Simulation summary

* KSnP [R3m]: GW (G0W0 from PBE) calculated direct gap E<sub>g</sub>,dir 1.456 eV
* WTiMo2Te8 [Pmm2, No. 25], at a pressure of 2 GPa: HSE06 near-Fermi-level density of states (DOS, window half-width ≈ 0.4 eV) 0.258 states/eV per atom
* Mg5TiAl2 [C222]: PBEsol formation enthalpy 0.04 eV per atom
* SrAu<sub>5</sub>Zn [I-4m2]: r2SCAN formation enthalpy -0.45 eV per atom
* LuScAs<sub>2</sub>O<sub>8</sub> [I-4m2], strained +1.5% in shear between [001] and [100]: PBEsol wavenumber of the lowest-lying optical phonon at the Brillouin zone centre (negative if imaginary) 83.69 cm-1, mean high-frequency relative permittivity 3.973, isotropically averaged refractive index n(λ → ∞) 1.993
* CoSnCl<sub>5</sub>F [P1], pressure: 0.5 GPa: r2SCAN magnetic moment per atom 0.38 μB/atom
* cubic BaZrO3 [Pm-3m], +3% shear strain between [110] and [001]: SG4 calculated bandgap energy 3.04 eV; vs experiment: unstrained BaZrO3 (cubic perovskite, Pm-3m): band gap 5.3 eV
* Cs2TlCl3 [Immm], +0.75% biaxial strain in the (001) plane: PBEsol energy difference ΔE with respect to the unstrained lattice 0.344 meV per atom, average in-plane stress (tensile positive) 0.193 GPa
* Zn<sub>4</sub>SSe<sub>3</sub> [R3m]: r2SCAN0+SOC calculated bandgap energy 3.35 eV
* MnNi<sub>5</sub> [P-6m2]: PET-OMat-S (machine-learned potential) formation enthalpy 0.02 eV per atom
* HfGeTe [P4/nmm]: PBEsol (remark: without LO-TO splitting) highest phonon wavenumber at q = 0 (without LO–TO splitting) 212 cm-1
* LuTi2Al2Ga2 [Imm2]: PET-OMAD-S (machine-learned potential) bulk elastic modulus 91 GPa
* LaW<sub>2</sub>Al<sub>4</sub> [I4/mmm]: PBEsol (remark: without LO-TO splitting) highest phonon wavenumber at q = 0 (without LO–TO splitting) 368 cm-1
* CrAu<sub>4</sub> [C2/m], (001) biaxial strain, ε = +3%: PBEsol+SOC near-Fermi-level density of states (DOS, window half-width ≈ 0.4 eV) 0.502 states/eV per atom, maximum local spin moment 3.457 μ_B, magnitude of the largest atomic orbital magnetic moment 0.025 μ_B; vs experiment: unstrained CrAu4 (Au4X structure, I4/m): ordered moment 3.2 μB (for Cr, literature magnetic measurement)
* B3 ZnO: r2SCAN (remark: doubtful: two programs disagree under PBEsol) static dielectric constant ε<sub>0</sub> 9.3; vs experiment: ZnO (P63mc): static permittivity 8.5 (300 K)
* CaRhNiSn<sub>2</sub> [I-4m2]: r2SCAN near-Fermi-level density of states (DOS, window half-width ≈ 0.2 eV) 0.679 states/eV per atom
* trirutile ZnTa<sub>2</sub>O<sub>6</sub>, -1.5% [001] uniaxial strain: r2SCAN calculated bandgap energy 3.46 eV; vs experiment: unstrained ZnTa2O6 (Pbcn): band gap 4.36 eV
* Hf<sub>2</sub>Si [I4/mcm]: HSE06 calculated bandgap energy 0.00 eV
* SrCa<sub>2</sub>Au [P4mm]: PBEsol stiffness matrix element C13 18.03 GPa, stiffness matrix element C33 32.99 GPa, stiffness matrix element C44 15.13 GPa, Drude plasma energy ħω_p averaged over directions 3.605 eV, in-plane Drude plasma frequency 3.471 eV, Drude plasma frequency for light polarized along c 3.859 eV
* VPd<sub>2</sub>Pt [P4/mmm]: rev-vdW-DF2 (remark: doubtful: it includes the strain energy of another functional's geometry) ΔH<sub>mix</sub> relative to VPt<sub>3</sub> (Pm-3m) and VPd<sub>3</sub> (Pm-3m) -16.80 meV per atom
* CuPdNi<sub>2</sub>Ge<sub>2</sub> [P4mm]: HSE06 calculated bandgap energy 0.00 eV
* ScAlN2 [P3m1], -1.5% uniaxial strain along [11-20]: G0W0+BSE lowest direct exciton binding energy 0.314 eV, E<sub>opt</sub> (first bright exciton) 4.143 eV, index of refraction n at a wavelength of 589 nm accounting for electron-hole attraction 2.508
* TaTiN<sub>2</sub> [P321]: r2SCAN+SOC near-Fermi-level density of states (DOS, window half-width ≈ 0.4 eV) 0.369 states/eV per atom
* TaNb<sub>3</sub>W<sub>2</sub>Zn<sub>2</sub> [I4mm]: r2SCAN formation enthalpy -0.04 eV per atom
* Al3PSb2 [P3m1], on the lattice of Ga3PSb2: LDA (remark: doubtful: the gap is so narrow that the bands may be crossed or inverted) calculated bandgap energy 0.02 eV
* V<sub>4</sub>W [R-3m]: PBEsol mean atomic volume 13.5 Å3/atom
* AuIn2 [P4/mmm], on the lattice of PdIn2: PBEsol ab-plane electron-phonon resistivity at 300 K 10.11 micro-ohm cm, phonon-limited resistivity along the c axis at 300 K 12.60 micro-ohm cm, electron-phonon coupling constant λ 0.392, mean free path of electrons at 300 K 12.82 nm; vs experiment: unstrained AuIn2 (Fm-3m): resistivity 6.3 μΩ cm (273 K)
* powellite (CaMoO<sub>4</sub>), (001) biaxial strain, ε = +2%: PBEsol energy difference ΔE with respect to the unstrained lattice 4.967 meV per atom, average in-plane stress (tensile positive) 2.959 GPa
* CaMgScWO<sub>6</sub> [Cm]: HSE06 calculated bandgap energy 0.00 eV
* GaGeSb<sub>2</sub> [R-3m]: LDA calculated bandgap energy 0.00 eV
* Y3PdAg2 [P4/mmm]: HSE06 mean atomic volume 23.3 Å3/atom
* SrAgAl<sub>6</sub> [P4/mmm]: PBEsol+D3(BJ) near-Fermi-level density of states (DOS, window half-width ≈ 0.2 eV) 0.291 states/eV per atom